Simulation summary

## lead tin zinc telluride PbSnZn2Te4 in I-4, #82
BEEF-vdW results
calculated smallest direct gap: 1.329 eV

## In2AlGaN3P in Cm
DFT-PBEsol results
lowest optical phonon at the zone centre (negative if imaginary): 61.46 cm⁻¹

## NbAg4 in I4/m, on the lattice of NbPd4
DFT-PBEsol results
remark: without LO-TO splitting
highest zone-center phonon: 238 cm-1

## intermetallic La3RhAl3Sn2 in P-62m, #189
DFT (LDA) results
density of states within about 0.2 eV of the Fermi level: 0.392 states/eV per atom

## NaInS2 in R3m
DFT-PBEsol results
remark: doubtful
electron effective mass: 0.53 m_e

## manganese chromium selenide MnCr2Se4 in P-1, #2, -1% biaxial strain in the (001) plane
HISS results
remark: doubtful
magnetic moment: 0.0 μB/atom

## silicon(IV) bromide (SiBr4) in I-42m, #121, at 2 GPa
DD-RSH-CAM results
calculated smallest direct gap: 6.978 eV

## nickel lead oxide NiPbO3 in R-3, #148
MACE-MPA-0 (machine-learned potential) results
volume: 16 Å³/atom

## ordered HgSe0.75Te0.25 in R3m, #160, +2.4% biaxial strain in the (11-20) plane
PET-MAD-S 1.6 (machine-learned potential) results
volume: 32 Å³/atom

## ordered Mg0.25Hg0.25Zn0.25Cd0.25Te in Cm, #8, -3% biaxial strain in the (010) plane
DFT-HSE06 results
volume: 32 Å³/atom

## calcium zirconium manganese oxide Ca2ZrMnO6 in Fm-3m, #225
SCAN results
remark: not the ground state
largest spin moment on one atom: 2.655 μB

## lithium lanthanum arsenide Li3LaAs2 in P-3m1, #164
DFT-HSE06 results
density: 4.488 g/cm³
mean distance to the nearest neighbour: 2.699 Å
lattice constant a: 4.335 Å
lattice constant c: 7.036 Å
mean distance from the As site to its 10 nearest neighbours: 2.882 Å
experimental value: a = 4.357 Å (single crystal, single-crystal X-ray diffraction)

## intermetallic Mo2Ru in P-3m1, #164
AM05 results
density of states within about 0.2 eV of the Fermi level: 1.240 states/eV per atom

## calcium lanthanum niobium oxide Ca2LaNbO6 in R3, #146, +2% biaxial strain in the (0001) plane, other dimensions held
DFT-PBEsol results
remark: without LO-TO splitting
highest zone-center phonon: 691 cm-1

## ordered Mg0.8Zn0.2S0.2Se0.2Te0.6 in Cm, #8
MACE-MPA-0 (machine-learned potential) results
remark: without LO-TO splitting
highest zone-center phonon: 313 cm-1

## Fe2CoPt3 in P2/m
HSE12s results
density of states within about 0.2 eV of the Fermi level: 0.268 states/eV per atom
spin polarisation near the Fermi level: -32.82 %
largest spin moment on one atom: 3.637 μB